When AlRh₇Ni₆Ag₂ [I-42m] is calculated with DFT-PBEsol, the V/N is 13 A^3/atom.
We ran PET-MAD-S 1.6 (machine-learned potential) on CsAu3Se2 [C2/m] and found that its V/N is 31 A^3/atom. Experimentally, CsAu3Se2 (P-3m1) has a volume of 29.64 Å³/atom (diffraction).
When zinc-blende BP [F-43m] is calculated with DFT-PBEsol, the V/N is 12 A^3/atom. In experiments on it, the volume is 11.68 Å³/atom (diffraction).
When BaCoO₃ [Cmcm] is calculated with DFT-r2SCAN, the V/N is 15 A^3/atom. In the lab, BaCoO3 (P-6m2) shows a volume of 13.11 Å³/atom (diffraction).
We ran DFT-r2SCAN on Mg₆Y₃ScCo₄ [Cm] and found that its V/N is 21 A^3/atom.
When Y₂SnC [R-3m] is calculated with PET-OMat-S (machine-learned potential), the V/N is 23 A^3/atom.
When Pd₂Cu₇Sn₃ [Imm2] is calculated with PET-OMat-S (machine-learned potential), the V/N is 15 A^3/atom.
When CdSnAsSb [Cc] is calculated with PET-OMat-S (machine-learned potential), the V/N is 33 A^3/atom.
When InAu₂Bi [Pmma] is calculated with BEEF-vdW, the V/N is 26 A^3/atom.
When WPt₄ [I4/m] is calculated with PET-MAD-S 1.6 (machine-learned potential), the V/N is 15 A^3/atom.
When NiPdPt₂Bi₄ [P2/m] is calculated with DFT-r2SCAN, the V/N is 22 A^3/atom.
We ran SevenNet-0 (machine-learned potential) on Mg4MnCd3S4Te4 [Cm] and found that its V/N is 29 A^3/atom.
We ran DFT-PBEsol on Ti₆AlInO₂ [Amm2] and found that its V/N is 14 A^3/atom.
When HfZr₇O₄ [Cm] is calculated with MACE-MPA-0 (machine-learned potential), the V/N is 16 A^3/atom.
When Pd₈Sn [I4/mmm] is calculated with optPBE-vdW, the V/N is 16 A^3/atom.
When WCoGe [P-62m] is calculated with DFT-r2SCAN, the V/N is 13 A^3/atom.